According to HSE06+D3, PtS6Sn2 [P-31m, trigonal] has a volume per atom of 20.7 Å³ per atom.
At the r²SCAN level, Be3CdTe4 [I-42m, tetragonal] shows a volume per atom of 25.4 Å³ per atom.
Experiment gives Ga2S3 (Cc) a volume of 21.34 Å³/atom (294 K, diffraction). At the r²SCAN level, monoclinic Ga2S3 [Cc] shows a volume per atom of 22.0 Å³ per atom.
At the HSE06+D3 level, As2SeTe2 [R-3m, rhombohedral] shows a volume per atom of 26.6 Å³ per atom.
At the r2SCAN+rVV10 level, V2SiTe4 [P-1] shows a volume per atom of 24.3 Å³ per atom.
At the r²SCAN level, BiSnSiPS6 [R3] shows a volume per atom of 26.3 Å³ per atom.
According to r²SCAN, YPd3B [Pm-3m] has a volume per atom of 15.8 Å³ per atom.
According to r2SCAN+rVV10, Hg3TeSe2 [Cc] has a volume per atom of 30.8 Å³ per atom.
At the r²SCAN level, IrTc7 [P-6m2, hexagonal] shows a volume per atom of 14.2 Å³ per atom.
At the r2SCAN+U+rVV10 level, CsFe2KO8Si2 [P21, monoclinic] shows a volume per atom of 15.4 Å³ per atom.
According to r²SCAN, Hf4IrPt3Sn4 [P-43m, cubic] has a volume per atom of 21.3 Å³ per atom.
In experiments on Cs2HfMo3O12 (Cc), the volume is 19.41 Å³/atom (diffraction). According to r2SCAN+U, Cs2HfMo3O12 [R32, rhombohedral] has a volume per atom of 16.0 Å³ per atom.
At the r²SCAN level, B2CN [Amm2, orthorhombic] shows a volume per atom of 10.3 Å³ per atom.
According to HSEsol, Sr3Ca2YAlSn5O18 [P21/m] has a volume per atom of 12.0 Å³ per atom.
At the GGA-PBEsol level, V5CN4 [P-6m2] shows a volume per atom of 8.5 Å³ per atom.
In the lab, CrO4V (Cmcm) shows a volume of 11.38 Å³/atom (diffraction). At the r2SCAN+U level, CrO4V [Pnc2, orthorhombic] shows a volume per atom of 9.8 Å³ per atom.